Computed values

Experimentally, W2B (I4/mcm) has a formation enthalpy of -87 kJ/mol (single crystal).
Task: estimate the LDA result for tungsten hemiboride (W2B) (space group I4/mcm) (remark: doubtful: it includes the strain energy of another functional's geometry).
Answer: formation energy -0.32 eV/atom

Task: estimate the MACE-MPA-0 (machine-learned potential) result for Cd1 Mg1 O3 Zn1 (space group Cm).
Answer: formation energy -1.81 eV/atom

Experiment gives PbF2 (Fm-3m) a band gap of 5.0 eV (CaF2 type, approximate).
Q: What does LDA give for PbF2 (space group Fm-3m)?
A: The computed widest gap near the Fermi level is 4.230 eV and the computed gap between filled and empty levels is 4.230 eV.

Q: What does MACE-MPA-0+D3(BJ) (machine-learned potential) give for Na4IrO4 (space group I4/m)?
A: The volume is 13.2 Å³/atom.

Q: What does HSE06@PBE give for the (100) face of Cs1 Ga2 Rb1 S4 (space group C2) (17.7 Å thick film)?
A: The ionization energy is 5.81 eV.

Q: What does PBE give for a free-standing 2D crystal of S4 Se4 Sn1 Ti1 W2?
A: The mean distance to the nearest neighbour is 2.487 Å, the height between the outermost atoms is 3.420 Å, the lattice constant a is 6.747 Å, the lattice constant b is 12.26 Å, the mean distance from Ti to its 6 nearest neighbours is 2.544 Å and the mean distance from Sn to its 6 nearest neighbours is 2.667 Å.

Q: What does PBEsol give for the neutral point defect v_N in C1 N1 Nb1 Ti1 (space group R3m) (supercell of 28 atoms)?
A: The density of states within about 0.4 eV of the Fermi level is 0.367 states/eV per atom.

Q: What does PBE+D3(BJ) give for the (001) face of orthorhombic calcium dibromide (10.8 Å thick film)?
A: The electron affinity is 2.02 eV.

Task: estimate the PET-MAD-S 1.6 (machine-learned potential) result for the (110) surface of NiCu3 (space group Pmmm) (4.2 Å film).
Answer: surface energy 1.79 J/m2

Task: estimate the rev-vdW-DF2 result for Ge1 S2 Sb2 Te2 (space group R3m).
Answer: volume 27.0 Å³/atom

Task: estimate the PBE result for the (111) face of nickel (Ni) (space group Fm-3m) (16.2 Å thick film).
Answer: mean distance to the nearest neighbour 2.476 Å, distance between the film's outermost nuclei 14.16 Å and shortest distance between two atoms 2.466 Å

Task: estimate the PBE result for the point defect Sb_Ru in ruthenia (RuO2) (space group I41/amd) (dopant: Sb, 10%).
Answer: density of states within about 0.4 eV of the Fermi level 0.603 states/eV per atom

In experiments on RhO2 (P42/mnm), the formation enthalpy is -244.9 kJ/mol, or -0.8462 eV/atom (powder, 298.15 K, solid-state EMF cell).
Task: estimate the PBE result for rutile rhodium(IV) oxide (remark: doubtful).
Answer: formation energy -0.84 eV/atom

Q: What does PBE+D3(BJ) give for a free-standing 2D crystal of ordered W0.5Mo0.5Te2 (space group Pm) (1-layer)?
A: The mean distance to the nearest neighbour is 2.740 Å, the height between the outermost atoms is 4.164 Å, the lattice constant a is 3.436 Å and the lattice constant b is 6.288 Å.

Q: What does MACE-MPA-0 (machine-learned potential) give for Al4 As1 P1 Sb2 (space group Cm)?
A: The formation energy is -0.31 eV/atom.

Experimentally, ScAlO3 (perovskite, Pnma) has a shear modulus of 140 GPa (isotropic aggregate value).
Task: estimate the PBEsol result for ScAlO3 (space group R3c).
Answer: hole mass (harmonic mean over directions) 1.074 m_e, shear modulus (Hill average) 103.1 GPa, Young's modulus (Hill average) 262.0 GPa, elastic constant C11 383.3 GPa and elastic constant C12 178.5 GPa